{"formula": "double perovskite LiLa₂NbO₆", "case": "+0.5% biaxial strain parallel to (001)", "xc": "DFT-r2SCAN", "lowest Γ-point phonon frequency excluding acoustic modes (imaginary reported as negative) [cm⁻¹]": 66.23, "average high-frequency dielectric constant": 4.577, "n_avg (long-wavelength limit, mean over directions)": 2.139}
{"formula": "Mg₄NbS₃O₂", "sg": "Cm", "xc": "DFT-HSE06", "computed E_gap [eV]": 0.0}
{"formula": "ordered Ga₀.₂₅Al₀.₇₅N", "sg": "P3m1", "xc": "DSH", "computed direct band gap [eV]": 5.377, "lab value": "Ga0.25Al0.75N (alloy, wurtzite, P63mc): band gap = 5.25 eV (film, 300 K, deep-UV photoluminescence)"}
{"formula": "Sn₃S₂Se", "sg": "P4/mmm", "xc": "SevenNet-l3i5 (machine-learned potential)", "volume [A^3/atom]": 26}
{"formula": "TiVAl2", "sg": "P4/mmm", "xc": "DFT (LDA)", "volume [A^3/atom]": 14}
{"formula": "AgNCO", "sg": "P2₁/m", "case": "+1% biaxial strain parallel to (001)", "xc": "HSE06+D3", "lowest Γ-point phonon frequency excluding acoustic modes (imaginary reported as negative) [cm⁻¹]": 39.85}
{"formula": "V₂NbSb", "sg": "Ama2", "xc": "DFT-PBEsol", "volume [A^3/atom]": 16}
{"formula": "Na2SrPbI6", "sg": "R3", "xc": "PBEsol+D3", "heat of formation [eV atom⁻¹]": -1.6}
{"formula": "Ru₃CuAl₄", "sg": "P4/mmm", "xc": "DFT-PBEsol", "elastic tensor component C33 [GPa]": 297.9, "elastic tensor component C44 [GPa]": 117.7, "Poisson's ratio (Voigt–Reuss–Hill average)": 0.271, "vL (polycrystal) [km s⁻¹]": 6.675, "polycrystalline transverse sound velocity [km s⁻¹]": 3.740, "Debye temperature from elastic constants [K]": 525.9}
{"formula": "Ga2TeSH2", "sg": "P1", "xc": "rVV10", "remark": "doubtful: the cell and its end members may not have kept one structure", "alloy formation enthalpy from the P1 parent compounds GaSH and GaTeH [meV per atom]": 16.70}
{"formula": "NaCdAs", "sg": "P-6m2", "xc": "SCAN", "density of states N(E) averaged over approximately EF ± 0.2 eV [states/eV per atom]": 0.079}
{"formula": "CsCaP", "sg": "P4/nmm", "case": "under an applied pressure of 8 GPa", "xc": "DFT-PBEsol", "remark": "without LO-TO splitting", "top zone-centre optical mode [cm⁻¹]": 314}
{"formula": "RuCoAl₂", "sg": "Fm-3m", "xc": "MS1", "volume [A^3/atom]": 12}
{"formula": "TaMoCN", "sg": "R3m", "xc": "DFT-r2SCAN", "theoretical density [g/cm^3]": 11.62, "avg. NN distance rNN [Å]": 2.134, "lattice parameter a [Å]": 3.118, "cell length c [Å]": 15.43, "Mo-site bond length averaged over the 6 nearest neighbours [Å]": 2.256}
{"formula": "Ba₂Zn₃Ga", "sg": "Pmm2", "xc": "DFT-HSE06", "lowest Γ-point phonon frequency excluding acoustic modes (imaginary reported as negative) [cm⁻¹]": 50.85}
{"formula": "tetragonal SiS₂", "sg": "I-42d", "case": "+1.6% biaxial (001) strain at constant perpendicular cell length", "xc": "vdW-DF3-opt1", "computed direct band gap [eV]": 3.288}
{"formula": "Hf3NbGa2N2", "sg": "P3m1", "xc": "PBEsol+DMFT", "largest persistent d-electron local moment in the paramagnet [μB]": 0.115, "maximum instantaneous local moment of a d shell [μB]": 1.696, "quasi-particle mass in units of the bare band mass": 1.048}
{"formula": "Sc₃InO", "sg": "Pm-3m", "xc": "DFT (LDA)", "heat of formation [eV atom⁻¹]": -1.8}
{"formula": "CoB", "sg": "Pnma", "xc": "DFT-r2SCAN", "density of states N(E) averaged over approximately EF ± 0.2 eV [states/eV per atom]": 0.191, "total-energy difference E − E_Cmcm [meV per atom]": -19.93}
{"formula": "Cs4KF5", "sg": "I4", "xc": "PET-MAD-S 1.6 (machine-learned potential)", "lowest Γ-point phonon frequency excluding acoustic modes (imaginary reported as negative) [cm⁻¹]": 37.02}
{"formula": "SnSi₈C", "sg": "R3m", "xc": "PET-OMat-S (machine-learned potential)", "volume [A^3/atom]": 20}
{"formula": "Ca₂AlGaTa₂O₁₀", "sg": "C2", "xc": "DFT-HSE06", "computed E_gap [eV]": 5.4}
{"formula": "Ca₂Cu₂AsSb", "sg": "P-6m2", "case": "-1.2% biaxial strain parallel to (10-10)", "xc": "MACE-MPA-0 (machine-learned potential)", "strain energy per atom [meV per atom]": 2.120, "average of the two in-plane principal stresses (tension taken as positive) [GPa]": -1.308}
{"formula": "rock-salt PbSe", "xc": "DFT (LDA)", "volume [A^3/atom]": 27, "lab value": "volume = 28.45 Å³/atom (120 K, diffraction)"}
{"formula": "Ag₄Li₂InGa", "sg": "P4/mmm", "xc": "DFT-PBEsol", "bulk elastic modulus [GPa]": 79}
{"formula": "NbReSe₂Te₂", "sg": "P3m1", "xc": "r²SCAN+rVV10", "remark": "without LO-TO splitting", "top zone-centre optical mode [cm⁻¹]": 289}
{"formula": "FeCu₃", "sg": "P4/mmm", "xc": "DFT (LDA)", "heat of formation [eV atom⁻¹]": 0.2}
{"formula": "HgCd2Zn3Te6", "sg": "P3m1", "xc": "DFT-PBEsol", "volume [A^3/atom]": 31}
{"formula": "ordered Mg₀.₅Zn₀.₅Sc", "sg": "Fm-3m", "xc": "DFT-HSE06", "computed E_gap [eV]": 0.0}
{"formula": "BiAs3S6", "sg": "Pmc21", "xc": "r²SCAN+D3(BJ)", "remark": "doubtful: the cell and its end members may not have kept one structure", "alloy formation enthalpy from the Pnma parent compounds As₂S₃ and Bi₂S₃ [meV per atom]": 25.90}
{"formula": "AuZn₅", "sg": "P-62m", "case": "-1.5% biaxial strain parallel to (0001)", "xc": "DFT-PBEsol", "volume [A^3/atom]": 14}
{"formula": "BaAgBiSe3", "sg": "P21/m", "xc": "DFT-HSE06", "volume [A^3/atom]": 29}